DFT results

| Compound | Space group | System | Method | Remark | Result | observed |
|---|---|---|---|---|---|---|
| Al3GaGeSb2Te | Cm | - | HSE06 | - | max. Γ phonon freq. (computed cell) 361.0 cm^-1; mixing energy relative to Ga₄GeSb₂Te and Al₄GeSb₂Te in the I4̄2m structure 0.954 meV/atom | - |
| diindium pentatelluride (In₂Te₅) | I4/m | - | PBEsol | - | K0 20 GPa | - |
| AlAu₂GaSSe₃ | P1 | - | PBEsol | - | average volume per atom 22.7 Å3/atom | - |
| As₅Ga₃In₂ | Imm2 | - | GFN1-xTB (tight binding) | - | lowest zone-center optical phonon frequency (negative if imaginary) 19.64 cm^-1 | - |
| silver aluminum diselenide (AgAlSe₂) | P3m1 | - | HSE06 | - | calculated lowest direct band-gap energy E_dir 2.002 eV | AgAlSe2 (chalcopyrite, I-42d): band gap 2.55 eV |
| CHf₃N₄V₂ | P3m1 | on the lattice of Nb3V2CN4 | HLE17 | doubtful | largest on-site spin moment 0.940 μB | - |
| ZrTaSi | I4/mmm | - | SG4 | - | lowest zone-center optical phonon frequency (negative if imaginary) 139.4 cm^-1 | - |
| Na2LiInBr2Cl4 | P1 | -1.6% uniaxial strain along [100] | LDA | - | average volume per atom 24.3 Å3/atom | - |
| AlIr₃Si₂ | P4/mmm | - | PET-OMAD-S (machine-learned potential) | - | formation enthalpy -0.61 eV per atom | - |
| Ga₆In₂SSe₇ | P3m1 | +1% biaxial strain in the (0001) plane | r²SCAN+D3(BJ) | - | perpendicular strain ε⊥ along the (0001) normal -0.595 % | - |
| BiSbSe₂Te | P2₁/m | at 3 GPa | optB88-vdW | - | lowest zone-center optical phonon frequency (negative if imaginary) 39.12 cm^-1 | - |
| GeNaSb | R3m | - | PET-OMat-S (machine-learned potential) | - | lowest zone-center optical phonon frequency (negative if imaginary) 90.27 cm^-1 | - |
| zinc-blende GaN | F-43m | - | HSEsol | - | calculated band gap 3.15 eV | band gap 3.3 eV (zincblende, 0 K, direct) |
| B6N5As | Pmm2 | - | SevenNet-0 (machine-learned potential) | - | Debye temperature (elastic) 1060 K | - |
| Al₃Co₂Ni | P4/mmm | on the lattice of Co2PtAl3 | MACE-MPA-0 (machine-learned potential) | doubtful: it relaxed to a cell whose proportions differ from the given one's by over 8% | lowest zone-center optical phonon frequency (negative if imaginary) 117.5 cm^-1 | - |
| AuCd-type IrMo | - | - | SOGGA11 | - | DOS near EF (about ±0.2 eV) 0.692 states/eV per atom; average Fermi velocity 5.685 10⁵ m/s | - |
| InN₄Sc₃ | I4/mmm | at 3 GPa | DD-RSH-CAM | - | calculated band gap 1.68 eV | - |
| AlB4N5 | I-4m2 | at 5 GPa | PBEsol | - | lowest zone-center optical phonon frequency (negative if imaginary) 242.7 cm^-1; lattice thermal conductivity (κxx + κyy + κzz)/3 at 300 K 263.5 W m⁻¹ K⁻¹; κL (⊥ c, 300 K) 324.2 W m⁻¹ K⁻¹; κl,avg (300 K, no isotope scattering) 306.1 W m⁻¹ K⁻¹ | - |
| AlIn₄N₅ | R3m | -4.5% uniaxial strain along [1-100] | r2SCAN | without LO-TO splitting | maximum zone-center phonon frequency (no LO-TO splitting) 771 cm^-1 | - |
| LaTaO4 | Cmc21 | -3.6% biaxial strain in the (010) plane, other dimensions held | RS-DDH+SOC | - | calculated band gap 5.36 eV | - |
| zinc-blende carborundum | - | +0.75% shear strain between [110] and [001] | DD-PBE0 | - | calculated band gap 2.29 eV | unstrained SiC (3C, F-43m): band gap 2.2 eV (298 K) |
| B2 VRu | Pm-3m | +1% biaxial strain in the (110) plane | HSE06 | - | average volume per atom 13.2 Å3/atom | unstrained VRu (Pm-3m): volume 13.50 Å³/atom (diffraction) |
| CdCu₂S₂Se₂Ti | Fmm2 | - | HISS | - | calculated band gap 1.94 eV | - |
| Hf₂N₃Na | P3̄m1 | +1% biaxial strain in the (0001) plane | HSE06 | - | calculated lowest direct band-gap energy E_dir 3.652 eV; total energy per atom referenced to zero strain 3.871 meV/atom; avg. in-plane stress (+ = tension) 4.833 GPa | - |